DFT (PBEsol) run on Li2CdSiS2Se2 (C2) finished: polycrystalline transverse sound velocity = 2.156 km/s, elastic-constant Debye temperature T_D = 258.0 K
PET-MAD-S 1.6 (machine-learned potential) run on MgRh₄Al₃ (I4₁/amd) finished: polycrystalline transverse sound velocity = 3.692 km/s, elastic-constant Debye temperature T_D = 511.5 K
DFT (PBEsol) run on MgAg2SiTe3S (P1) finished: polycrystalline transverse sound velocity = 1.690 km/s, elastic-constant Debye temperature T_D = 187.2 K
PET-OMat-S (machine-learned potential) run on CuInSe₂ (Ima2), Ima2 atomic arrangement finished: polycrystalline transverse sound velocity = 1.912 km/s, elastic-constant Debye temperature T_D = 217.2 K [experimental value: CuInSe2 (I-42d): transverse speed of sound 1.982 km/s (polycrystal, 295 K, ultrasonic pulse-echo), Debye temperature 243.7 K (polycrystal, from elastic constants, pulse-echo overlap sound velocities)]
PET-MAD-S 1.6 (machine-learned potential) run on Nb₂W₂CN₂ (C2), C2 atomic arrangement finished: polycrystalline transverse sound velocity = 3.035 km/s, elastic-constant Debye temperature T_D = 447.2 K
EAM (force field) run on Zr₂TiCo₃Cu₆ (Cmcm) (remark: doubtful: it relaxed to a cell whose proportions differ from the given one's by over 8%) finished: polycrystalline transverse sound velocity = 1.737 km/s, elastic-constant Debye temperature T_D = 247.3 K
PET-OMat-S (machine-learned potential) run on AgFe₂GaTe₄ (Aem2) (remark: not the ground state) finished: polycrystalline transverse sound velocity = 1.497 km/s, elastic-constant Debye temperature T_D = 161.2 K
HSE06 hybrid DFT run on LaCo₂Zn₂ (I4/mmm), same cell size and shape as LaPt₂Zn₂ finished: polycrystalline transverse sound velocity = 1.810 km/s, elastic-constant Debye temperature T_D = 223.8 K